| formula | space group | system | measured | functional | remark | result |
|---|---|---|---|---|---|---|
| WMoS₂Se₂ | P3m1 | (0001) biaxial strain, ε = +1% | WMoS2Se2 (alloy, P63/mmc): optical gap = 1.74 eV (nanostructure, UV-Vis absorbance) | HSE06@PBE | - | calculated band gap 1.1 eV |
| Ge₅Si₉ | R3m | - | - | PBE | - | lattice constant a 3.932 Å; lattice constant c 67.42 Å; density 3.399 g/cm³; mean distance to the nearest neighbour 2.395 Å |
| KLaSn₂O₆ | Pmm2 | - | - | PBE | doubtful | hole mass (harmonic mean over directions) 2.034 m_e |
| SrTiO₃ | Pm-3m | 20 GPa | SrTiO3 (Pm-3m) at ambient pressure: volume = 11.91 Å³/atom (diffraction) | MACE-MPA-0 (machine-learned potential) | - | volume 11 Å³/atom |
| ScTaO₄ | I-4m2 | - | - | AM05 | - | volume 13 Å³/atom |
| YScInN₃ | Imm2 | - | - | PBEsol | - | mean electron mass 0.38 m_e |
| TaCu | C2/m | - | - | MACE-MPA-0 (machine-learned potential) | without LO-TO splitting | top optical phonon 236 cm-1 |
| Mg₅ZnO₆ | C2/m | (001) biaxial strain, ε = -3% | - | PBE | - | volume 9 Å³/atom |
| MgCo₄O₅ | I-4m2 | - | - | PET-OMat-S (machine-learned potential) | without LO-TO splitting | top optical phonon 597 cm-1 |
| CdZn₃S₄ | Pm | (100) biaxial strain, ε = -1.6% | - | PET-OMat-S (machine-learned potential) | - | volume 21 Å³/atom |
| Ga₃Al₃NAs₅ | Pm | +1.2% uniaxial deformation along [001] | - | PBEsol | - | volume 20 Å³/atom |
| Ti₂CuAl | P4/mmm | - | - | MACE-MPA-0 (machine-learned potential) | without LO-TO splitting | top optical phonon 318 cm-1 |
| CoPd | P4/mmm | (001) biaxial strain, ε = +2% | - | MEAM (force field) | - | energy relative to the unstrained cell 18.20 meV/atom; mean in-plane stress, positive in tension 10.87 GPa |
| In₂GaAlO₆ | R3 | (11-20) biaxial strain, ε = +1.5% | - | HSE06@PBE | - | calculated smallest direct gap 3.722 eV |
| Cd₃Be₃SSe₅ | P3m1 | - | - | SevenNet-l3i5+D3(BJ) (machine-learned potential) | - | volume 22 Å³/atom |
| Al₂AsPO₈ | P222 | - | - | PBE+D3(BJ) | - | volume 15 Å³/atom |